Simulation summary

| formula | symmetry | case | experiment | functional | remark | V/N [Å3/atom] |
|---|---|---|---|---|---|---|
| CuInO2 | #36 | pressure: 2.5 GPa | CuInO2 (R-3m) at ambient pressure: volume 13.60 Å³/atom (diffraction) | revTPSS | - | 12.8 |
| CdHgAsI | R3m | - | - | DFT (PBEsol) | - | 33.5 |
| ordered Ga0.75Al0.25As | #156 | - | - | PET-MAD-S 1.6 (machine-learned potential) | - | 22.9 |
| ordered Hg0.25Zn0.75Se0.5Te0.5 | #156 | +1.5% biaxial strain parallel to (0001) | - | Stillinger-Weber (force field) | - | 27.0 |
| Ge2TaTi | #25 | +2.4% biaxial strain parallel to (001) | - | DFT (PBEsol) | - | 16.4 |
| NbP | #187 | -2.25% biaxial strain parallel to (10-10) | - | DFT (PBEsol) | - | 15.2 |
| O6V2Zn | #5 | - | - | DFT (PBEsol) | doubtful | 13.3 |
| ordered Cd0.5Zn0.5S | #115 | ordered, space group P222 | - | DFT (PBE) | - | 23.0 |
| GeNiPt3Si3 | #6 | - | - | DFT (PBEsol) | - | 14.5 |
| CoRh | #166 | pressure: 8 GPa | - | PET-OMat-S (machine-learned potential) | - | 11.9 |
| ordered Rb1.5K1.5AgO | #115 | - | - | AM05 | - | 32.4 |
| LiMnO4P | #82 | - | LiMnO4P (Pnma): volume 10.81 Å³/atom (diffraction) | DFT (PBEsol) | - | 12.4 |